Simulation summary

Crystal  Space group  Method  Remark  Net magnetic moment [μB/atom]  experimental value
YTe₃ (yttrium tritelluride)  Cmcm  r²SCAN+D4  -  0.00  -
Ca2Pt2Zn  Immm  r²SCAN+rVV10  -  0.00  -
Ga₄GeSb₂Te  I4̄2m  hybrid DFT (HSE06)  -  0.00  -
CdInPSe  R3m  DFT (r2SCAN)  -  0.00  -
LiInGeO4  Pnma  DFT (r2SCAN)  -  0.00  -
Ti₆O₇  P1̄  DFT (r2SCAN)  -  0.00  -
AgZn15Sn16Sb32  P-4  DFT (PBEsol)  -  0.00  -
Be8Cd8Sn16AsP31  P1  r²SCANh  -  0.00  -
NbVO₄  P2₁/c  r²SCAN+U  -  0.00  -
hexagonal cadmium selenide  -  hybrid DFT (HSE06)  -  0.00  -
MgZn₂As₂  P3̄m1  HSE06+D3  -  0.00  -
Al₄SiC₄  P6₃cm  DFT (r2SCAN)  -  0.00  -
Zr₆C₃O₂  C2/m  DFT (PBEsol)  -  0.00  -
Ca₃WO₆ (tricalcium tungstate)  R3̄  r²SCAN+rVV10  -  0.00  -
Sn₃(P₂O₇)₂  P2₁/c  hybrid DFT (HSE06)  -  0.00  -
RbZnCl₃  P2₁  DFT (r2SCAN)  -  0.00  -
V₃CrIr₄  Cmmm  DFT (r2SCAN)  -  0.03  -
calcioaravaipaite (Ca₂PbAlF₉)  -  DFT (r2SCAN)  -  0.00  -
Bi₂OTe₂  P4/nmm  HSE06+D3  -  0.00  -
Hf₂ZrC₂  C2/m  DFT (r2SCAN)  -  0.00  -
NaTaWO₆  Imma  r²SCAN+rVV10  -  0.00  -
Sr₇MnZr₈(BO₃)₁₆  R3̄  r²SCAN0  the magnetic order is undecided  0.06  -
AcAlO3  Pm-3m  rev-vdW-DF2  -  0.00  -
PdIn3  Cmcm  DFT (r2SCAN)  -  0.00  -
SrBe₈Cd₇Si₁₆As₃₂  I4̄  r²SCANh  -  0.00  -
Hf₂Nb₂C₃  R3̄m  DFT (PBEsol)  -  0.00  -
FeNi₂  Immm  DFT (r2SCAN)  -  1.40  FeNi2 (alloy, Fm-3m): saturation moment per atom = 1.444 μB (2 K, SQUID)
Y₂O₂Te (yttrium oxytelluride)  I4/mmm  DFT (r2SCAN)  -  0.00  -
Ca₃BiMn₄O₁₂  Pm  DFT (r2SCAN)  -  0.65  -
Sc₂BC₂  I4/mmm  optB86b-vdW  -  0.00  -
NaAlTe₂  I4/mcm  r²SCANh  -  0.00  -
Ba₂CaTi₃O₉  P4/mmm  r²SCAN+rVV10  -  0.00  -